Computed values

PBE gives Ca2In2O5 [Ima2, no. 46] (ε_biax = +0.5% in the (001) plane) a conduction-band effective mass of 0.33 mₑ.
PBEsol gives GeO4Sn [P-421m, no. 113] (applied [001]–[110] shear of +4.5%) a conduction-band effective mass of 0.19 mₑ.
PBEsol predicts that BaO9Sr2Ti3 [P-3m1, no. 164] has a conduction-band effective mass of 0.55 mₑ.
optB88-vdW predicts that Cd2MgTe5Zn2 [R3m, no. 160] has a conduction-band effective mass of 0.07 mₑ.
LDA predicts that Li2NbO6Sb [R3, no. 146] (remark: doubtful) has a conduction-band effective mass of 0.83 mₑ.
LDA predicts that B3N2P [Cm, no. 8] (under uniaxial strain of +1.2% in the [010] direction) has a conduction-band effective mass of 0.47 mₑ.
PBEsol gives GeO8Si2Ti [P3m1, no. 156] (pressure: 5 GPa) a conduction-band effective mass of 4.48 mₑ.
PBEsol predicts that Au4LaO8Rb [I-4, no. 82] (under biaxial strain of -3.6% in the (001) plane, other dimensions fixed) (remark: doubtful: the k-points may have missed a band edge, or a crossing of bands) has a conduction-band effective mass of 1.14 mₑ.
PBE predicts that defect chalcopyrite CdGa2Se4 [I-4] (+1.5% biaxial strain in the (110) plane, other dimensions held) has a conduction-band effective mass of 0.14 mₑ. Experiment gives unstrained CdGa2Se4 (I-4) an electron mass of 0.14 m_e (single crystal, 13 K, analysis of measured exciton spectra).
PBE gives titanium orthosilicate [Cmmm, no. 65] a conduction-band effective mass of 0.84 mₑ.
r2SCAN+rVV10 gives HfS4Zr [P2/m, no. 10] (ε_biax = -1% in the (100) plane) (remark: doubtful) a conduction-band effective mass of 0.53 mₑ.
PBE+D3(BJ) gives Hf2TiS6 [C2/m] (remark: doubtful) a conduction-band effective mass of 0.62 mₑ.
LAK predicts that columbite titania (under uniaxial strain of +0.8% in the [001] direction) (remark: doubtful) has a conduction-band effective mass of 2.09 mₑ. As measured, unstrained TiO2 (anatase, I41/amd) has an electron mass of 1 m_e (single crystal).
PBEsol predicts that zinc(II) sulfide [P63mc, no. 186] (ε_biax = -2% in the (0001) plane) has a conduction-band effective mass of 0.17 mₑ. When unstrained ZnS (phase not stated) is measured, the electron mass is 0.28 m_e (at Γ).
PBEsol gives AsB4P2Sb [Pmm2, no. 25] a conduction-band effective mass of 0.30 mₑ.
PBEsol gives SrBaZr2O6 [P4/mmm] a conduction-band effective mass of 0.49 mₑ.
r2SCAN predicts that O9Pb3Ti2Zr [Cmmm, no. 65] (pressure: 2.5 GPa) has a conduction-band effective mass of 0.74 mₑ.
PW91 gives Y3In2Al3N8 [Cm] (-2.4% biaxial strain in the (001) plane) (remark: doubtful) a conduction-band effective mass of 0.46 mₑ.
RPBE predicts that HfO6SnSr2 [I4/m, no. 87] has a conduction-band effective mass of 0.39 mₑ.
LDA predicts that O4SiSn [F-43m, no. 216] has a conduction-band effective mass of 0.48 mₑ.
PBEsol gives half-Heusler TiCoSb [F-43m] (at 6 GPa) a conduction-band effective mass of 1.99 mₑ.
WC gives AlBi3O6 [R3, no. 146] a conduction-band effective mass of 1.53 mₑ.
LDA gives Br7Ga4 [R-3m, no. 166] a conduction-band effective mass of 0.51 mₑ.
LDA predicts that Bi2GeI2Sb2 [R-3m, no. 166] has a conduction-band effective mass of 0.11 mₑ.